Simulation summary

crystal	symmetry	system	theory	remark	result	experiment
LiNbO3-type MnO<sub>3</sub>Ti	-	-	DFT (PBE)	-	ΔE<sub>f</sub> -2.36 eV/atom	MnO3Ti (pyrophanite, R-3): formation enthalpy -1360.1 kJ/mol (298.15 K)
ZnIn2S4	R3m	-	HSE06 hybrid DFT	-	calculated band gap 1.08 eV	ZnIn2S4 (phase not stated): band gap 2.6 eV (single crystal, photoelectric measurements)
tetragonal strontium ytterbium antimonide SrYbSb	I4/mmm	-	r2SCAN meta-GGA	-	magnetic moment 0.00 μB per atom	-
tetragonal BLi<sub>2</sub>Mg<sub>2</sub>N<sub>3</sub>	P-4m2	-	r2SCAN meta-GGA	-	ρ<sub>calc</sub> 2.06 g/cm^3; energy relative to the most stable decomposition products 23 meV/atom; atomization energy per atom 4.35 eV/atom	-
triclinic ILi<sub>2</sub>O<sub>7</sub>V	P-1	-	r2SCAN+U	-	ΔE<sub>f</sub> -1.55 eV/atom	-
Cs2LiScCl6	Fm-3m	-	r2SCAN+rVV10	-	volume 26.3 Å3/atom	Cs2LiScCl6 (R-3m): volume 27.66 Å³/atom (diffraction)
orthorhombic cesium manganese tungsten bromide CsMnWBr<sub>6</sub>	Pmma	-	r2SCAN+U+rVV10	-	largest site-resolved magnetic moment 4.53 μB; saturation magnetic polarisation J<sub>s</sub> 0.00 T	-
orthorhombic potassium chromium fluoride KCr<sub>2</sub>F<sub>6</sub>	P2<sub>1</sub>2<sub>1</sub>2<sub>1</sub>	-	r2SCAN+U	-	largest site-resolved magnetic moment 3.05 μB; saturation magnetic polarisation J<sub>s</sub> 0.00 T; energy advantage of parallel spin alignment over the best alternative arrangement -2 meV per magnetic atom	-
double perovskite MnNiO<sub>6</sub>Y<sub>2</sub>	-	-	r2SCAN+U	-	ΔE<sub>f</sub> -2.87 eV/atom	-
RbPF6	R-3	-	r2SCAN meta-GGA	-	ρ<sub>calc</sub> 3.37 g/cm^3; energy relative to the most stable decomposition products -217 meV/atom; atomization energy per atom 4.21 eV/atom	-
triclinic Fe<sub>2</sub>O<sub>5</sub>P	P-1	-	r2SCAN+U	the magnetic order is undecided	magnetic moment 0.50 μB per atom	-
rhombohedral sodium lithium aluminum hydride NaLi<sub>2</sub>AlH<sub>6</sub>	R3	-	r2SCAN meta-GGA	-	ΔE<sub>f</sub> -0.31 eV/atom	-
Lu6VSb2	P-62m	pair: Sb V	PET-OMATPES, in a cluster expansion on structures that the potential relaxed and DFT didn't	or higher	disordering temperature T<sub>dis</sub> (MLIP-CE) 4000 K; temperature of complete disorder from a cluster expansion fitted to a machine-learned potential 4000 K	-
monoclinic calcium lanthanum silver sulfide CaLaAgS<sub>3</sub>	C2/m	-	r2SCAN+rVV10	-	volume 23.5 Å3/atom	-
hexagonal intermetallic Mn<sub>4</sub>PbBi<sub>3</sub>	P6<sub>3</sub>/mmc	-	r2SCAN meta-GGA	-	calculated band gap 0.00 eV	-
NiCrO3	R-3	-	r2SCAN+U	-	calculated band gap 0.00 eV	-